Computed values

ZrNi2P2 (#164) / PET-OMat-S (machine-learned potential) (remark: without LO-TO splitting) / top zone-centre optical mode: 358 1/cm
KLi4NBr2 (#166) / r2SCAN+D4 / computed E_gap: 1.56 eV
SrCaAuAg (#216) / DFT-r2SCAN / V/N: 26.3 Å^3/atom
V2Ni4Al3Ga3 (#139) / DFT-PBEsol / longitudinal sound speed in the polycrystalline material: 6.181 km s⁻¹ / transverse elastic wave velocity in the polycrystal: 3.234 km s⁻¹ / ΘD (elastic): 465.2 K
Si5GeSn4 (#160), at 1 GPa / DFT-PBEsol / minimum optical phonon frequency ω_min at the Γ point (imaginary modes negative): 36.96 1/cm
MgRhZn (#74) / DFT-r2SCAN / resistivity ρ at 300 K: 9.8 micro-ohm cm
Ba2PdCu (#160) / DFT-HSE06 (remark: doubtful) / Fermi-surface average of vF: 4.483 10⁵ m/s
HfZrRu2Bi2 (#115), on the lattice of HfZrRu2Sb2 / r2SCAN+SOC / DOS within ~0.2 eV of EF: 1.124 states/eV per atom
KLi2SbSeS3 (Cm) / DFT-PBEsol / average high-frequency dielectric constant: 4.978 / long-wavelength index of refraction (isotropic average): 2.231
InAlP2 (#122) / DFT-r2SCAN / average high-frequency dielectric constant: 8.358 / long-wavelength index of refraction (isotropic average): 2.891; vs experiment: InAlP2 (alloy, F-43m): refractive index = 2.9251 (film, at 1735.21 nm, spectroscopic ellipsometry at 1.735 µm)
RbNaGa2Si2 (P4mm), on the lattice of RbNaAl2Si2 / DFT-HSE06 / computed E_gap: 0.00 eV
KAuSe2O8 (P-1) / DFT-PBEsol / static dielectric constant κ: 5.3